PBE gives orthorhombic ordered Hf0.5Zr0.5N (space group Fdd2) a volume per atom of 12.0 A^3/atom.

PBE predicts that rhombohedral Si7C3Ge4 (space group R3m) (-3% biaxial strain in the (0001) plane) has a volume per atom of 15.8 A^3/atom.

PET-OMat-S (machine-learned potential) predicts that TiFe6Si6 (space group Cmmm) has a volume per atom of 12.0 A^3/atom.

In experiments on unstrained LaPd2Ga3 (P6/mmm), the volume is 18.29 Å³/atom (diffraction). CHGNet 0.3.0 (machine-learned potential) predicts that hexagonal LaPd2Ga3 (space group P6/mmm) (-1.2% biaxial strain in the (10-10) plane) has a volume per atom of 18.9 A^3/atom.